DFT results

Compound  Symmetry  Case  expt.  Functional  Remark  Result
GaAlN2  P4/mmm  -  -  DFT-LDA  without LO-TO splitting  highest optical phonon frequency at Γ 676 1/cm
NbRuPtCu  P4mm  on the lattice of NbRuPtAl  -  r2SCAN meta-GGA  -  theoretical Eg 0.0 eV
griceite (LiF)  -  -  shear modulus 49 GPa, Young's modulus 91 GPa, C11 119 GPa (NaCl type, single crystal), C12 47.67 GPa (NaCl type, single crystal, 298 K), C44 64.9 GPa (NaCl structure, single crystal, adiabatic, extrapolated to 0 K), Poisson's ratio 0.214  DFT-LDA  -  shear modulus (VRH average) 62.28 GPa; Young's modulus (Voigt–Reuss–Hill average) 150.8 GPa; C11 159.4 GPa; C12 50.57 GPa; C44 68.15 GPa; Poisson's ratio (Voigt–Reuss–Hill average) 0.211
full-Heusler LiRhGa2  -  -  -  rSCAN  -  DOS near EF (about ±0.2 eV) 0.345 states/eV per atom; average band velocity magnitude at EF 8.987 10⁵ m/s